We ran SCAN on 9R-barium ruthenate (remark: without LO-TO splitting) and found that its top zone-centre optical mode is 641 cm^-1. When it is measured, the highest zone-centre phonon is 625 cm⁻¹ (9-layer polytype, single crystal, 300 K, Raman scattering).
When Nb3Br8 (R-3m) is calculated with SCAN (remark: without LO-TO splitting), the top zone-centre optical mode is 305 cm^-1. As measured, it has a highest zone-centre phonon of 310 cm⁻¹ (300 K, polarized Raman scattering).
When scheelite-type barium molybdate (I4₁/a, No. 88) is calculated with r2SCAN+D4 (remark: without LO-TO splitting), the top zone-centre optical mode is 910 cm^-1. As measured, it has a highest zone-centre phonon of 892 cm⁻¹ (spontaneous Raman).
We ran RPBE on Ti2AlC MAX phase (P63/mmc) (remark: without LO-TO splitting) and found that its top zone-centre optical mode is 628 cm^-1.
When Nb₂AlC MAX phase (P6₃/mmc, No. 194) is calculated with LAK (remark: without LO-TO splitting), the top zone-centre optical mode is 619 cm^-1.
When orthorhombic aluminum tungstate is calculated with DFT (r2SCAN) (remark: without LO-TO splitting), the top zone-centre optical mode is 1059 cm^-1.
When cubic indium phosphide (F-43m, No. 216) is calculated with PET-OMat, harmonic, on a structure that the potential relaxed and DFT didn't (remark: without LO-TO splitting), the top zone-centre optical mode is 284 cm^-1. Experimentally, it has a highest zone-centre phonon of 304 cm⁻¹ (at room temperature, by Raman scattering, on a single crystal).
We ran revTPSS on alpha′-gallium(III) sulfide (Cc, No. 9) (remark: without LO-TO splitting) and found that its top zone-centre optical mode is 392 cm^-1. Measurements on it find a highest zone-centre phonon of 411 cm⁻¹ (powder, infrared spectroscopy).